We ran hybrid DFT (HSE06) on CaPb2SbBr2Cl in P4/mmm, #123 (remark: without LO-TO splitting) and found that its maximum zone-center phonon frequency (no LO-TO splitting) is 194 1/cm.
We ran vdW-DF-cx on CuAuBa2 in Fm-3m, #225 (with the lattice vectors of Ca2AuCu) and found that its calculated electronic band gap is 0.0 eV.
We ran DFT (PBEsol) on CuCNS in P63mc, #186 ([0001]–[1-100] shear strain: +1.8%) (remark: without LO-TO splitting) and found that its maximum zone-center phonon frequency (no LO-TO splitting) is 2167 1/cm. In experiments on unstrained CuCNS (3-layer polytype, R3m), the highest zone-centre phonon is 2173 cm⁻¹ (powder, Raman).
When Cd2P2O7 in C2/m, #12 (with the lattice vectors of Co2P2O7) is calculated with GW (G0W0@HSE06), the calculated minimum direct band gap is 7.596 eV.